First-principles data

Compound & Space group & Case & Theory & Remark & Result & expt. \\
\hline
orthorhombic BeHgZn₃Se₅ & Imm2 & - & HSE06 & - & calculated minimum vertical band gap 1.879 eV & - \\
hexagonal Ni₅Cu & P-6m2 & - & PBEsol & - & speed of sound (shear waves, polycrystal) 3.016 km/s; Debye temperature (elastic) 459.0 K & - \\
rhombohedral NaLiPb₂Cl₆ & R3 & - & PBEsol & - & lowest optical-branch frequency at the BZ center (negative for an imaginary mode) 52.75 cm-1; average high-frequency dielectric constant 3.819; polarization-averaged long-wavelength refractive index 1.954; ne − no -0.019 & - \\
tetragonal Ni₃Au₂Zn₃ & P-4m2 & +1.5% [001] uniaxial strain & r2SCAN & - & avg. transverse strain εT -0.581 % & - \\
orthorhombic LiCuAlGaSe₄ & Aem2 & - & PET-OMAD-S (machine-learned potential) & - & enthalpy of formation -0.73 eV atom⁻¹ & - \\
cubic MgHfNi₄ & F-43m & -2.4% biaxial strain parallel to (001) & optB86b-vdW & - & atomic volume 12.8 Å³ per atom & - \\
trigonal MoNi₃Si₅ & P3m1 & - & PBEsol+DMFT & - & calculated E_gap 0.00 eV & - \\
monoclinic Sc₄AsSb₂Bi & P2/m & at 1 GPa & HSE06 & - & DOS near EF (about ±0.2 eV) 0.103 states/eV per atom & - \\
β-BeO & - & -3% [100] uniaxial strain, lateral dimensions fixed & PBEsol & - & calculated minimum vertical band gap 7.344 eV & unstrained BeO (wurtzite, P63mc): band gap = 10.6 eV \\
Zn2Cd2S2SeTe & Ama2 & - & HSE06 & doubtful: it includes the strain energy of another functional's geometry & relative energy vs. C2 ordering 15.98 meV/atom & - \\
Co11Si5 & Pm-3m & - & PBEsol & - & lowest optical-branch frequency at the BZ center (negative for an imaginary mode) 81.72 cm-1 & - \\
orthorhombic Zr₄CN₃ & Cmmm & - & revTPSS & doubtful: it includes the strain energy of another functional's geometry & enthalpy of formation -1.70 eV atom⁻¹ & - \\
tetragonal Au₁₂Zn₃Sn & P4/mmm & - & OFR2 & doubtful: it includes the strain energy of another functional's geometry & enthalpy of formation -0.08 eV atom⁻¹ & - \\
orthorhombic Sc₂Al₂B₃N₇ & Imm2 & with the lattice vectors of Ga₂Al₂B₃N₇ & PBEsol & doubtful & direction-averaged hole mass mh (harmonic mean) 1.442 m₀ & - \\
In4BAs4Sb & R3m & - & r2SCAN & - & atomic volume 26.9 Å³ per atom & - \\
MgYRh2Ga2 & P-3m1 & - & PBEsol+DMFT & - & maximum long-time d-shell magnetic moment in the paramagnetic phase 0.043 Bohr magnetons; maximum instantaneous local moment of a d shell 1.125 Bohr magnetons; quasiparticle mass enhancement factor m*/mb 1.042 & - \\
RuIn2 & P4/mmm & - & HSE06 & - & DOS near EF (about ±0.4 eV) 0.341 states/eV per atom; shear modulus (VRH average) 63.29 GPa; aggregate Young's modulus Y (VRH) 161.3 GPa; ν (Hill average) 0.275; longitudinal sound speed in the polycrystalline material 4.822 km/s; speed of sound (shear waves, polycrystal) 2.688 km/s & - \\
ZrFe2B4 & Immm & - & SevenNet-0 (machine-learned potential) & - & lowest optical-branch frequency at the BZ center (negative for an imaginary mode) 139.0 cm-1 & - \\
tetragonal MgScAlTe₄ & I-4 & -1% [110] uniaxial strain & TASK & - & calculated minimum vertical band gap 2.606 eV & - \\
tetragonal AgTlSiSe₄ & I-4 & - & HSE06 & - & calculated E_gap 1.58 eV & - \\
Sn3Cd4S3Se4 & R3m & - & SCAN+rVV10 & doubtful: it includes the strain energy of another functional's geometry & enthalpy of formation -0.52 eV atom⁻¹ & - \\
trigonal GeC & P3m1 & at 6 GPa & GW (G0W0@r²SCAN) & - & calculated minimum vertical band gap 4.251 eV & - \\
orthorhombic CsErCdTe₃ & Cmcm & +1.5% [001] uniaxial strain & r2SCAN & - & maximum atom-resolved spin moment 2.840 Bohr magnetons & - \\
orthorhombic HfPtGe & Pnma & +1% biaxial strain parallel to (010) & MACE-MPA-0 (machine-learned potential) & - & atomic volume 17.2 Å³ per atom & - \\
orthorhombic AgCd₂GaS₄ & Pmn2₁ & -3.6% [001] uniaxial strain, lateral dimensions fixed & PBEsol & - & calculated minimum vertical band gap 1.178 eV & unstrained AgCd2GaS4 (orthorhombic, Pmn21): optical gap = 2.15 eV (300 K) \\
triclinic Pb₄Sb₆S₁₃ & P1 & at 1 GPa & r²SCAN+rVV10 & - & lattice parameter along the a axis 3.978 Å; length of lattice vector b 16.32 Å; unit-cell parameter c 17.30 Å; crystallographic density Dx 5.907 g cm⁻³; nearest-neighbor distance averaged over all atoms 2.560 Å; shortest center-to-vertex distance in the Sb coordination polyhedron 2.422 Å & Pb4Sb6S13 (robinsonite, triclinic, P-1) at ambient pressure: density = 5.74 g/cm³ (X-ray density) \\
cubic perovskite KCdF₃ & - & - & MS-B86bl & - & enthalpy of formation -2.29 eV atom⁻¹ & - \\
MnH12TeO9 & R3 & at 3 GPa & HSE06 & - & magnetization M 0.22 μB per atom & - \\
87R-SiC & - & - & SG4 & - & atomic volume 10.3 Å³ per atom & volume = 10.34 Å³/atom (diffraction) \\
trigonal WMo₄Ni & P3m1 & - & PBEsol & - & calculated E_gap 0.00 eV & - \\
triclinic Lu₄Sc₂IrO₁₂ & P1 & - & PBEsol & - & maximum atom-resolved spin moment 1.264 Bohr magnetons & - \\
CsZnIrCl6 & P312 & - & PBEsol & - & enthalpy of formation -1.11 eV atom⁻¹ & - \\